{"compound": "tetragonal Ag3 I2 Na3 O2", "space_group": "P-4m2", "method": "MACE-MPA-0 (machine-learned potential)", "elastic constant C44 [GPa]": 18.33}
{"compound": "cubic Cu1 La1", "space_group": "Pm-3m", "system": "in the LaAg lattice", "method": "GGA-PBEsol", "elastic constant C44 [GPa]": 14.89, "Poisson's ratio (Hill average)": 0.309, "longitudinal speed of sound in a polycrystal [km/s]": 2.946, "transverse speed of sound in a polycrystal [km/s]": 1.550, "elastic Debye temperature [K]": 173.4}
{"compound": "hexagonal Hf1 N2 V1", "space_group": "P-6m2", "method": "PET-OMAD-S (machine-learned potential)", "elastic constant C44 [GPa]": 113.1, "Poisson's ratio (Hill average)": 0.279, "longitudinal speed of sound in a polycrystal [km/s]": 6.540, "transverse speed of sound in a polycrystal [km/s]": 3.620, "elastic Debye temperature [K]": 560.3}
{"compound": "rhombohedral Hf1 Ni1 O3", "space_group": "R-3", "method": "SevenNet-l3i5 (machine-learned potential)", "elastic constant C44 [GPa]": 59.22, "Poisson's ratio (Hill average)": 0.338, "longitudinal speed of sound in a polycrystal [km/s]": 5.472, "transverse speed of sound in a polycrystal [km/s]": 2.708, "elastic Debye temperature [K]": 401.5}
{"compound": "tetragonal Eu1 O2 S1 Ti1", "space_group": "P4/mmm", "method": "MACE-MPA-0 (machine-learned potential)", "elastic constant C44 [GPa]": 44.86, "Poisson's ratio (Hill average)": 0.277, "longitudinal speed of sound in a polycrystal [km/s]": 6.317, "transverse speed of sound in a polycrystal [km/s]": 3.510, "elastic Debye temperature [K]": 470.4}
{"compound": "wurtzite InAs", "space_group": "P63mc", "method": "r²SCAN", "elastic constant C44 [GPa]": 23.29, "Poisson's ratio (Hill average)": 0.288, "Vickers hardness (empirical estimate) [GPa]": 4.289, "longitudinal speed of sound in a polycrystal [km/s]": 4.156, "transverse speed of sound in a polycrystal [km/s]": 2.267, "elastic Debye temperature [K]": 246.4, "lab value": "InAs (F-43m): Poisson's ratio 0.3, longitudinal speed of sound 4.35 km/s, transverse speed of sound 2.35 km/s, Debye temperature 249 K (bulk value); InAs (sphalerite, F-43m): Vickers hardness 3.3 GPa"}
{"compound": "B1 HfN", "method": "optB88-vdW", "elastic constant C44 [GPa]": 121.0, "Poisson's ratio (Hill average)": 0.256, "longitudinal speed of sound in a polycrystal [km/s]": 5.936, "transverse speed of sound in a polycrystal [km/s]": 3.397, "elastic Debye temperature [K]": 496.6, "lab value": "C44 150 GPa (295 K, neutron scattering), Poisson's ratio 0.28 (sound velocity), Debye temperature 421 K (B1, calorimetric, computed per mole of metal atoms, not per mole of all atoms, low-temperature specific heat)"}
{"compound": "Bi3SbSe6", "space_group": "R-3m", "method": "PBE+D3(BJ)", "elastic constant C44 [GPa]": 28.70}